Computed values

Within AM05, D019 MgCd3 [P63/mmc] (remark: doubtful) is found to have a N(E) within ~0.4 eV of E_F of 0.286 states/eV per atom.

Within r²SCAN, Mo2WO9 [Cmmm] (remark: doubtful: the gap is so narrow that the bands may be inverted) is found to have a directionally averaged hole effective mass (harmonic mean) of 1.844 m_0.

Within PBE, the (100) surface of C54 TiSi2 [Fddd] (7.2 Å film) is found to have an average nearest-neighbor distance of 2.459 Å, a slab thickness d between the centres of the outermost atoms of 5.925 Å and a minimum interatomic distance of 2.396 Å.

The (100) facet of Y2Pd2Pb [P4/mbm, #127] (film thickness 11.6 Å) was studied in optB88-vdW, where its work function equals 3.40 eV.

ordered Sc0.75Al0.25N [R-3m, #166] was studied in PBE, where its lattice parameter along the a axis equals 3.129 Å, its unit-cell parameter c equals 30.49 Å, its crystal density equals 4.199 g/cm^3, its average nearest-neighbor distance equals 2.196 Å and its mean nearest-neighbour (NN) distance of aluminum for a coordination number of 6 equals 2.131 Å.

Within MACE-MPA-0 (machine-learned potential), the (100) facet of Rh3Ni2 [C2/m, #12] (film thickness 3.8 Å) is found to have a surface formation energy of 1.99 J m⁻².

The (11-20) surface of RhCo [R-3m] (6.6 Å film) was studied in PBE, where its N(E) within ~0.2 eV of E_F equals 1.415 states/eV per atom, its electron spin polarization in an energy window around E_F equals -30.78 % and its largest on-site spin moment equals 2.003 Bohr magnetons.

Within LDA, Vac_{Te}^× (next to 1 Bi and 2 Sb) in a sheet of BiSbTe3 (periodic cell with 20 atoms) is found to have a calculated maximum bandgap in the neighbourhood of the Fermi energy of 0.406 eV and a calculated ε(lowest unoccupied) − ε(highest occupied) of 0.302 eV.

skippenite (Bi2Se2Te) [R-3m] was studied in PBE0@PBE, where its calculated lowest direct bandgap equals 1.477 eV. As measured, Bi2Se2Te (alloy, R-3m) has a band gap of 0.25 eV (ARPES at 10-80 K).

HFeSe2 [Pnnm, #58] was studied in vdW-DF-C09, where its net spin moment equals 0.25 μ_B/atom.

Na2ZnS2 [Ibam, #72] was studied in PBEsol, where its lattice parameter along the a axis equals 6.355 Å, its lattice parameter b equals 11.12 Å, its unit-cell parameter c equals 5.837 Å, its crystal density equals 2.827 g/cm^3, its average nearest-neighbor distance equals 2.514 Å and its mean nearest-neighbour (NN) distance of zinc for a coordination number of 4 equals 2.348 Å.

Within PBE, Vac_{Bi}^× (6-fold site) in Rb2Bi3 [Fmmm, #69] (periodic cell with 30 atoms) is found to have an average nearest-neighbor outward relaxation at the defect site of 0.687 Å and a maximum displacement of a host atom from its unrelaxed position of 1.606 Å.

Within PBEsol, rock-salt scandium bismuthide [Fm-3m, #225] is found to have a lattice parameter along the a axis of 5.942 Å, a crystal density of 8.041 g/cm^3, an average nearest-neighbor distance of 2.971 Å and a minimum interatomic distance of 2.971 Å. Experiment gives ScBi (Fm-3m) a = 5.954 Å (NaCl type, X-ray diffraction).

Within HSE06@PBE, InSe [R3m] is found to have a calculated bandgap of 0.90 eV. As measured, InSe (R3m) has a band gap of 1.32 eV (rhombohedral, indirect).

The (110) surface of LiNi2Sn [Fm-3m] (6.4 Å film) was studied in LDA, where its N(E) within ~0.2 eV of E_F equals 0.606 states/eV per atom.

Within revPBE+D3(BJ), C substituting for N in wurtzite InN [P63mc] (5.56% C) (remark: doubtful: the moment doesn't fit the electron count, so bands are partly filled on this k-mesh) is found to have a total spin moment per cell of 0.820 Bohr magnetons and a largest on-site spin moment of 0.266 Bohr magnetons.

Within MACE-MPA-0 (machine-learned potential), Si6C5Sn [Pmm2] is found to have an atomic volume of 12.4 Å³/atom.

Within PET-OMAD-S (machine-learned potential), the (10-10) facet of wurtzite boron phosphide (film thickness 11.0 Å) is found to have a surface formation energy of 1.74 J m⁻².

Within PET-MAD-S 1.6 (machine-learned potential), Vac_{Ta}^× in TaMoSSe3 [P3m1, #156] (24-atom host supercell, chemical potentials taken from the elemental phases) (remark: doubtful: it includes the strain energy of another functional's geometry) is found to have an E_f of 4.10 eV.

Cl substituting for O (next to 2 Ta) in Ba2ScTaO6 [Amm2] (1 in 18) was studied in PBE, where its energy of substitution equals 3.32 eV.

ordered Hf0.125Ti0.875Si [Pm, #6] was studied in r²SCAN, where its N(E) within ~0.4 eV of E_F equals 0.364 states/eV per atom.

AgAu [P4/mmm] was studied in PET-OMat-S (machine-learned potential), where its VRH shear modulus G equals 21.65 GPa, its Young's modulus (Voigt–Reuss–Hill average) equals 60.93 GPa and its alloy formation energy referenced to the Fm-3m phases of silver and gold equals -73.89 meV/atom.

The (11-20) facet of SnGeSTe [R3m, #160] (film thickness 4.1 Å) was studied in HSE06@PBE, where its electron affinity equals 3.62 eV.

Within PBEsol, W_{Nb}^× in NbW4 [I4/mmm, #139] (25-site supercell, μ_Nb at the Nb-rich limit) is found to have an E_f of 0.26 eV.